NbWS2Se2 in Cm, #8, two-dimensional (2D) nanosheet, 2 layers
functional: DFT-LDA
remark: doubtful
work function: 5.83 eV

orthorhombic FeB4, Mo(Fe) center, 1 in 8
functional: GGA-PBE
density of states within about 0.4 eV of the Fermi level: 0.340 states/eV per atom

CoNiSi4 in P4/nmm, (100) surface, 3.8 Å film
functional: GGA-PBEsol
work function: 4.72 eV

NbW3 in P4/mmm, #123, V(W)^{0} center (next to 8 W), 32-atom cell
functional: GGA-PBEsol
density of states within about 0.4 eV of the Fermi level: 0.572 states/eV per atom

Au in Fm-3m, #225
functional: PBE+D3
density of states within about 0.2 eV of the Fermi level: 0.287 states/eV per atom
mean Fermi velocity: 13.30 10⁵ m/s

CuFeMn2O6 in R3, #146, V(O)^{0} center (3-fold site), 40-atom cell
functional: r2SCAN meta-GGA
net spin moment of the cell: 6 μB
largest spin moment on one atom: 3.664 μB

InGaSe2 in R3m, #160
functional: HSE06@PBE
remark: doubtful: the step to a band edge, which was taken from another method's bands, may not hold here
computed band gap: 0.75 eV

GaAlAsSb in P3m1, #156
functional: SevenNet-0 (machine-learned potential)
volume: 27.0 Å³ per atom

NbVN2 in P-6m2, (11-20) surface, 7.2 Å film
functional: GGA-PBEsol
density of states within about 0.2 eV of the Fermi level: 0.683 states/eV per atom

Al3As2Sb in P3m1, #156, V(Sb)^{0} center (site 2 of 2), 36-atom cell
functional: r2SCAN meta-GGA
remark: doubtful: the moment doesn't fit the electron count, so bands are partly filled on this k-mesh
net spin moment of the cell: 0.896 μB
largest spin moment on one atom: 0.069 μB

CsRb3IrCuC4 (11-20) in P3m1, #156, 10.9 Å film
functional: HSE06 hybrid DFT
computed band gap: 0.99 eV

CsLi3S2 in P-3m1, #164
functional: DFT-LDA
remark: doubtful: it includes the strain energy of another functional's geometry
energy of formation: -1.10 eV per atom

Ge5SnSiC5 in Pm, #6
functional: r2SCAN meta-GGA
volume: 14.1 Å³ per atom

Mn2HgSn in Pmmm, #47
functional: GGA-PBE
density of states within about 0.4 eV of the Fermi level: 0.659 states/eV per atom
largest spin moment on one atom: 3.516 μB

CrB-type NbB in Cmcm, N substituting for B, 1 in 14
functional: GGA-PBE
remark: doubtful: it includes the strain energy of another functional's geometry
substitution energy: 1.76 eV

LaCrO3 in R-3c
functional: DFT-LDA
computed widest gap near the Fermi level: 1.306 eV
computed gap between filled and empty levels: 1.306 eV
experimental value: LaCrO3 (orthorhombic, Pnma): optical gap = 3.4 eV (optical measurement)

Ge3N4 in I-43d, #220, B(Ge) center, 1 in 12
functional: r2SCAN meta-GGA
remark: doubtful: it includes the strain energy of another functional's geometry
substitution energy: 0.46 eV

LaRu2P2 in I4/mmm
functional: PW91
density of states within about 0.2 eV of the Fermi level: 0.498 states/eV per atom

ScZnSi in P-6m2
functional: GGA-PBE
density of states within about 0.4 eV of the Fermi level: 0.445 states/eV per atom

L10 PtFe in P4/mmm, (110) surface, 7.6 Å film
functional: GGA-PBEsol
work function: 5.07 eV

WMoS4 in P-3m1, #164, W(Mo)^{0} center, 48-atom cell
functional: HSE06 hybrid DFT
computed widest gap near the Fermi level: 1.366 eV
computed gap between filled and empty levels: 1.366 eV
experimental value: undoped WMoS4 (alloy, P63/mmc): band gap = 1.4 eV (photoluminescence at ambient conditions)

YCu2 in Imma, #74
functional: r2SCAN meta-GGA
energy of formation: -0.26 eV per atom

BiSb3SeTe5 in Cm, #8
functional: PBE+D3(BJ)
volume: 31.2 Å³ per atom

Zn3SSe2 in P3m1, #156, P(S) center, 1 in 4
functional: HSE06 hybrid DFT
computed widest gap near the Fermi level: 2.440 eV
computed gap between filled and empty levels: 0.000 eV